compound & space group & system & method & remark & result & expt. \\
\hline
AgZnGaS3 & Cm & - & DD-r2SCANH with spin-orbit coupling & - & computed bandgap energy 2.3 eV & - \\
NiVF$_{6}$ & R-3 & - & r2SCAN+rVV10 & - & total magnetic moment per atom 0.0 μB per atom & - \\
Y$_{2}$NiGaSi$_{5}$ & Amm2 & (111) surface, NSP calculation & r2SCAN meta-GGA & - & γ$_{surf}$ 1.2 J m⁻² & - \\
HgSb$_{2}$O$_{6}$ & P-31m & - & DD-RSH-CAM with spin-orbit coupling & - & computed bandgap energy 3.3 eV & - \\
brownmillerite Sr$_{2}$In$_{2}$O$_{5}$ & Ima2 & - & HSE06 hybrid DFT & - & computed bandgap energy 2.3 eV & - \\
Pm$_{2}$Se$_{3}$ & Pnma & - & HSE06 hybrid DFT & 4f levels left out & computed bandgap energy 0.9 eV & - \\
Cd7In5 & C2/m & - & r2SCAN meta-GGA & - & total magnetic moment per atom 0.0 μB per atom & - \\
Bi$_{6}$NpO$_{12}$ & R-3 & (11-20) surface & r2SCAN meta-GGA & - & NH$_{3}$ adsorption energy at a metal or metalloid cation site -0.46 eV & - \\
pyrochlore Tb$_{2}$Zr$_{2}$O$_{7}$ & - & - & HSE06 hybrid DFT & 4f levels left out & computed bandgap energy 4.4 eV & - \\
orthorhombic barium orthosilicate & Pnma & - & HSE06 hybrid DFT & - & cell volume per atom 16 Å^3/atom & volume 15.84 Å³/atom (diffraction) \\
uranium tetraboride & P4/mbm & (201) surface & r2SCAN+rVV10 & - & workfunction 3.6 eV & UB4 (P4/mbm): work function 3.38 eV (298 K) \\
ZnIn$_{2}$SnP$_{4}$ & I-42m & Bi atom occupying a Sn lattice site (Bi$_{Sn}$) & the study of a defect (r2SCAN, along one configuration coordinate) & - & full width at half maximum of the defect emission at room temperature 0.25 eV; HR factor of the defect 5.7 & - \\